Computed values

(110)-oriented CdCaBaPAs surface (Cmc2_1), 12.7 Å film by HSE12s (remark: doubtful: it includes the strain energy of another functional's geometry) => surface energy γ 0.88 J/m²
CdZn5S5Se (P2) by DFT (PBEsol) => bulk modulus B 73 GPa
(10-10)-oriented Y2BaS3 surface (P-3m1), 3.4 Å film by DFT (r2SCAN) => surface energy γ 1.24 J/m²
(001)-oriented Cu2Co surface (P2/m), 18.5 Å film by HSEsol => E_vac − EF 4.93 eV
Hg3MgS4 (P-43m) by MVS => hole effective mass mh* harmonically averaged over directions 0.408 m0
Ca2LaRuO6 (Pc), S substituting for O (site 4 of 6), 1 in 24 by DFT (PBEsol) (remark: not the ground state) => net magnetic moment of the simulation cell (spin only) 12 Bohr magnetons, maximum local spin moment 1.648 Bohr magnetons
TiPd (P4/mmm), (110) surface, 15.8 Å film by DFT (PBEsol) => surface energy γ 2.15 J/m²
Zr2Hf4C3N3 (Pmm2), V(Hf)^0 (site 4 of 4), 24-atom cell by mBEEF => mean density of states in a window of roughly ±0.4 eV centred on EF 0.137 states/eV per atom
Ga10NiCoSc2 (P4/mmm), Ga(Sc)^0, 28-atom cell, from the pure elements by DFT (LDA) (remark: doubtful: it includes the strain energy of another functional's geometry) => E_f 3.22 eV
SnGe3Te4 (Pm), Al(Ge) (site 2 of 3), 1 in 12 by r²SCAN+rVV10 => substitution energy E_sub -0.13 eV
(001)-oriented orthorhombic calcium zirconate surface (Pnma), 5.6 Å film by DFT (r2SCAN) => conduction band minimum below the vacuum level 1.94 eV
Zr5Sb3As (P6_3/mcm), Bi(Sb), 1 in 12 by hybrid DFT (HSE06) => mean density of states in a window of roughly ±0.4 eV centred on EF 0.448 states/eV per atom
PdRh2 (P-3m1), V(Rh)^0, 27-atom cell, Pd-rich by MACE-MPA-0 (machine-learned potential) => E_f 1.60 eV
AuAgCa2As2, (11-20) slab, about 9 Å thick by hybrid DFT (HSE06) => computed energy band gap 0.93 eV
(11-20)-oriented AuNa2Rb3Sb2 surface (R-3m), 11.5 Å film by HISS (remark: doubtful: it includes the strain energy of another functional's geometry) => surface energy γ 0.32 J/m²
AlGa2 (P4/mmm), Cd(Ga), 1 in 36 by DFT (PBEsol) => substitution energy E_sub 0.22 eV
Ba2SrLu2O5Te (I4/mmm) by hybrid DFT (HSE06) => energy of mixing ΔE_mix (reference states: Sr3Lu2O5Te and Ba3Lu2O5Te, both in space group P4/mmm) -16.60 meV per atom
BeZn3S4 (I-42m), (100) surface, 7.8 Å film by r²SCAN+rVV10 => surface energy γ 1.65 J/m²
Ag15Pt19Zn2 (Cm), far pair by hybrid DFT (HSE06) (remark: doubtful: it includes the strain energy of another functional's geometry) => pair interaction energy E_int (negative values indicate attraction) -0.196 eV
(100)-oriented Pd2Pt5Fe5 surface (C2/m), 6.0 Å film by DFT (r2SCAN) => E_vac − EF 4.70 eV
germanium telluride (P3m1), free-standing 2D crystal, 1 layer by hybrid DFT (HSE06) (remark: doubtful) => conduction band minimum below the vacuum level 3.38 eV [observed: GeTe (R3m): electron affinity = 4.2 eV (2e+20 carriers per cm³, from Al-Al2O3-GeTe junction, tunnelling)]
lutetium fluoride (Pm-3m), Li(i)^0, 32-atom cell by vdW-DF-C09 => computed largest gap near EF 5.441 eV, computed ε(lowest unoccupied) − ε(highest occupied) 0.199 eV
Al2Ru (Fddd) by GW (G0W0 from r²SCAN) => computed largest gap near EF 0.967 eV, computed ε(lowest unoccupied) − ε(highest occupied) 0.967 eV [observed: band gap = 0.3 eV (polycrystal, 95% dense, Arrhenius fit of resistivity above 500 K)]
RbCs3Br4F4 (Amm2) by r²SCAN+D4 => me* 1.57 m0